Computed values

ordered Ta0.5Nb1.5Ga (space group Amm2)
functional: r2SCAN meta-GGA
density: 9.708 g/cm³
mean distance to the nearest neighbour: 2.818 Å
lattice constant a: 4.848 Å
lattice constant b: 4.846 Å
lattice constant c: 8.724 Å
mean distance from Nb to its 10 nearest neighbours: 2.844 Å

NbVO5 (space group P21/m)
functional: HSE06+D3
density: 4.311 g/cm³
mean distance to the nearest neighbour: 1.740 Å
lattice constant a: 6.450 Å
lattice constant b: 3.651 Å
lattice constant c: 7.324 Å
β of the conventional cell: 89.57 °

Sc2Ir3RuAs4 (space group C222)
functional: r2SCAN meta-GGA
density: 10.50 g/cm³
mean distance to the nearest neighbour: 2.557 Å
lattice constant a: 5.736 Å
lattice constant b: 10.25 Å
lattice constant c: 5.737 Å
mean distance from Ru to its 4 nearest neighbours: 2.409 Å

Ti6CuTeSe (space group P-6)
functional: r2SCAN meta-GGA
density: 6.173 g/cm³
mean distance to the nearest neighbour: 2.589 Å
lattice constant a: 6.982 Å
lattice constant c: 3.551 Å
mean distance from Te to its 9 nearest neighbours: 2.804 Å
mean distance from Se to its 9 nearest neighbours: 2.677 Å

Ti4NbW3Cu4 (space group I4mm)
functional: r2SCAN meta-GGA
density: 10.21 g/cm³
mean distance to the nearest neighbour: 2.641 Å
lattice constant a: 4.477 Å
lattice constant c: 17.70 Å
mean distance from W to its 14 nearest neighbours: 2.909 Å
mean distance from Nb to its 14 nearest neighbours: 2.917 Å

MgCaO2 (space group Pmmn)
functional: DFT (PBEsol)
density: 3.473 g/cm³
mean distance to the nearest neighbour: 2.173 Å
lattice constant a: 3.147 Å
lattice constant b: 4.590 Å
lattice constant c: 6.381 Å
mean distance from Ca to its 6 nearest neighbours: 2.327 Å

La4Al3FeC4N4 (space group I-42m)
functional: r2SCAN meta-GGA
density: 6.264 g/cm³
mean distance to the nearest neighbour: 1.925 Å
lattice constant a: 5.173 Å
lattice constant c: 15.78 Å
mean distance from Fe to its 4 nearest neighbours: 2.303 Å
mean distance from Al to its 4 nearest neighbours: 2.193 Å

LaAgSe2O8 (space group P-3m1)
functional: r2SCAN meta-GGA
density: 4.458 g/cm³
mean distance to the nearest neighbour: 1.793 Å
lattice constant a: 5.489 Å
lattice constant c: 7.605 Å
mean distance from Se to its 4 nearest neighbours: 1.656 Å

indium monotelluride (space group Pnnm)
functional: DFT (PBEsol)
density: 6.932 g/cm³
mean distance to the nearest neighbour: 2.918 Å
lattice constant a: 4.390 Å
lattice constant b: 12.06 Å
lattice constant c: 4.389 Å
mean distance from Te to its 3 nearest neighbours: 3.046 Å
experimental value: InTe (I4/mcm): density 6.29 g/cm³ (298 K)

Sc2Sb2S3Te3 (space group Pm)
functional: HSE06+D3
density: 4.912 g/cm³
mean distance to the nearest neighbour: 2.674 Å
lattice constant a: 6.910 Å
lattice constant b: 3.938 Å
lattice constant c: 10.42 Å
β of the conventional cell: 104.4 °

C15 LaCo2 (space group Fd-3m)
functional: r2SCAN meta-GGA
density: 8.650 g/cm³
mean distance to the nearest neighbour: 2.742 Å
lattice constant a: 7.333 Å
mean distance from Co to its 6 nearest neighbours: 2.593 Å
experimental value: a = 7.449 Å

Y2Ag2TeS3 (space group Cm)
functional: r2SCAN meta-GGA
density: 5.408 g/cm³
mean distance to the nearest neighbour: 2.686 Å
lattice constant a: 9.856 Å
lattice constant b: 9.152 Å
lattice constant c: 4.205 Å
β of the conventional cell: 91.94 °

CsK3Ag4F12 (space group P422)
functional: DFT (PBEsol)
density: 4.638 g/cm³
mean distance to the nearest neighbour: 2.324 Å
lattice constant a: 6.145 Å
lattice constant c: 8.627 Å
mean distance from Cs to its 12 nearest neighbours: 3.110 Å
mean distance from K to its 12 nearest neighbours: 3.050 Å

ordered NbSe0.25S2.75 (space group Pm)
functional: r²SCAN+D3(BJ)
density: 4.424 g/cm³
mean distance to the nearest neighbour: 2.448 Å
lattice constant a: 9.437 Å
lattice constant b: 3.384 Å
lattice constant c: 9.821 Å
β of the conventional cell: 106.0 °

Ba8SbAs3H4 (space group I4mm)
functional: HSE06 hybrid DFT
density: 5.096 g/cm³
mean distance to the nearest neighbour: 2.782 Å
lattice constant a: 7.100 Å
lattice constant c: 18.74 Å
mean distance from Sb to its 14 nearest neighbours: 3.698 Å
mean distance from As to its 14 nearest neighbours: 3.666 Å

BiSbSSeTe (space group Pm)
functional: HSE06+D3
density: 6.462 g/cm³
mean distance to the nearest neighbour: 2.795 Å
lattice constant a: 7.125 Å
lattice constant b: 4.118 Å
lattice constant c: 10.17 Å
β of the conventional cell: 101.3 °